Computed values

Compound & Symmetry & Case & Theory & Remark & Result & experiment \\
\hline
CaP₂O₄ & No. 139 & - & SCAN & - & average volume per atom 11.6 Å3/atom & - \\
PdSbSe & P213 & - & DFT-LDA & - & computed bandgap energy 0.00 eV & PdSbSe (phase not stated): band gap = 0 eV (a metal, no gap) \\
CsCl-type LiCl & - & - & GGA-PBEsol & - & average high-frequency dielectric constant 3.221; direction-averaged n(0) 1.795; signed birefringence (n_ε − n_ω) 0.000 & LiCl (NaCl type, Fm-3m): electronic permittivity = 2.7 (infrared reflectivity oscillator fit); LiCl (rocksalt, Fm-3m): refractive index = 1.66 (single crystal) \\
zinc nitride (ZnN₆) & No. 5 & - & HSE & - & shortest N–neighbor distance in the first coordination shell 1.133 Å; maximum distance from N to its first-shell neighbors 1.221 Å & - \\
Al₅NPAs₃ & No. 160 & at 6 GPa & GGA-PBEsol & - & average volume per atom 18.5 Å3/atom & - \\
β-ZrSi & - & - & PET-OMat-S (machine-learned potential) & - & formation energy -0.94 eV per atom & ZrSi (phase not stated): formation enthalpy = -154.9 kJ/mol \\
scandium nickel tantalum oxide (ScNi₂TaO₆) & No. 146 & - & AM05 & doubtful & CBM effective mass 3.54 m₀ & - \\
TaCoPtAl5 & Pmm2 & - & MACE-MPA-0 (machine-learned potential) & - & average volume per atom 14.4 Å3/atom & - \\
α-GeTe & R3m & +4.5% shear strain between [1-100] and [11-20] & HSE & - & computed E_g^dir 0.962 eV; energy relative to the unstrained structure 6.728 meV atom⁻¹; stress in shear 1.737 GPa & - \\
C₂₄H₁₆ & No. 4 & at 8 GPa & r2SCAN+D3(BJ) & doubtful: the cell isn't fully relaxed & average volume per atom 7.1 Å3/atom & C24H16 (P21) at ambient pressure: volume = 9.31 Å³/atom (293 K, diffraction) \\
HfPd2O6 & P-31m & - & MACE-MPA-0+D3(BJ) (machine-learned potential) & - & Voigt–Reuss–Hill shear modulus 77.07 GPa; Hill-averaged Young's modulus 205.2 GPa; second-order elastic constant C11 320.0 GPa; second-order elastic constant C12 167.2 GPa; second-order elastic constant C13 168.3 GPa; second-order elastic constant C33 215.9 GPa & - \\
Hf4C2AsSe & P-6m2 & - & SevenNet-0 (machine-learned potential) & - & average volume per atom 15.9 Å3/atom & - \\
BaAg2SiO3Se & Cmm2 & - & HSE & - & computed E_g^dir 1.659 eV; m_h* (harmonic average over directions) 1.135 m₀ & - \\
cobalt silicide (Co₁₁Si₅) & No. 221 & - & DFT-LDA & doubtful: it includes the strain energy of another functional's geometry & formation energy -0.38 eV per atom & - \\
Fe₆C₃N₂ & No. 166 & at 6 GPa & r²SCAN & - & relative change in volume ΔV/V_0 -2.343 % & - \\
Cs2PoI6 & Fm-3m & - & HSE & - & computed bandgap energy 2.30 eV & - \\